Calculations on PtNi6Cu in P4/mmm with r2SCAN meta-GGA yield a unit-cell parameter a of 3.588 angstrom, a cell parameter along the c axis of 7.030 angstrom, a calculated density of 11.21 g/cm3, a mean NN distance of 2.489 angstrom and an average distance between Pt and its 12 nearest neighbours of 2.545 angstrom.
With r2SCAN meta-GGA, we obtain for MnNi2Ga3 in P4/mmm, No. 123 a unit-cell parameter a of 2.819 angstrom, a cell parameter along the c axis of 9.541 angstrom, a calculated density of 8.356 g/cm3, a mean NN distance of 2.520 angstrom and a min. internuclear distance of 2.478 angstrom.
With r2SCAN meta-GGA, we obtain for Pt5Pd2Zn in Pbam, No. 55 a unit-cell parameter a of 5.498 angstrom, a cell length b of 11.04 angstrom and a cell parameter along the c axis of 3.935 angstrom.
With HSE06 hybrid DFT, we obtain for HgZn3Se4 in Pmn21, No. 31 a unit-cell parameter a of 8.213 angstrom, a cell length b of 7.107 angstrom and a cell parameter along the c axis of 6.741 angstrom.
With rVV10, we obtain for Ta on the Hf site in SnHfSe3 in P-1, No. 2 (on 1 of 6 sublattice sites) a unit-cell parameter a of 3.867 angstrom, a cell length b of 7.494 angstrom, a cell parameter along the c axis of 9.492 angstrom, a mean distance between the dopant and its 6 nearest neighbours of 2.659 angstrom and a ΔV_atom/V_atom of -1.189 %.
Calculations on Ba2AuO2I in R-3m, No. 166 with HSE06 hybrid DFT yield a unit-cell parameter a of 4.360 angstrom, a cell parameter along the c axis of 31.52 angstrom, a calculated density of 6.053 g/cm3, a mean NN distance of 2.472 angstrom and a min. internuclear distance of 1.999 angstrom.
Calculations on Cs2UBr6 (dicesium uranium hexabromide) in Fm-3m, No. 225 with DFT (PBEsol) yield a unit-cell parameter a of 11.00 angstrom. When it is measured, a = 11.07 Å (X-ray powder diffraction).
With r2SCAN meta-GGA, we obtain for a 2D slab of W2SnS4Se2 a unit-cell parameter a of 3.343 angstrom, a cell length b of 17.94 angstrom and a vertical height h between the lowest and highest atoms of 3.443 angstrom.
With r2SCAN meta-GGA, we obtain for Ag on the Mo site in MoAl5 in R-3c, No. 167 (25% Ag doping) a unit-cell parameter a of 4.925 angstrom, a cell parameter along the c axis of 26.53 angstrom, a mean distance between the dopant and its 12 nearest neighbours of 2.832 angstrom and a ΔV_atom/V_atom of 2.171 %.
Calculations on Ir on the Ru site in Mg2RuH4 in Cmcm, No. 63 (on 1 of 8 sublattice sites) with r2SCAN meta-GGA yield a unit-cell parameter a of 6.952 angstrom, a cell length b of 8.389 angstrom, a cell parameter along the c axis of 4.796 angstrom, a mean distance between the dopant and its 4 nearest neighbours of 1.655 angstrom and a ΔV_atom/V_atom of 0.160 %.
Calculations on Mg2Ga in P63/mmc, No. 194 with r2SCAN meta-GGA yield a unit-cell parameter a of 3.133 angstrom, a cell parameter along the c axis of 14.30 angstrom, a calculated density of 3.231 g/cm3, a mean NN distance of 2.908 angstrom and a min. internuclear distance of 2.908 angstrom. When Mg2Ga (P-62c) is measured, the density is 3.25 g/cm³ (single crystal, X-ray density).
With r2SCAN meta-GGA, we obtain for Cl on the Br site (4-fold site) in CsAg2Br3 in Cmcm, No. 63 (on 1 of 12 sublattice sites) a unit-cell parameter a of 10.58 angstrom, a cell length b of 13.47 angstrom, a cell parameter along the c axis of 5.807 angstrom, a mean distance between the dopant and its 4 nearest neighbours of 2.742 angstrom and a ΔV_atom/V_atom of -0.881 %.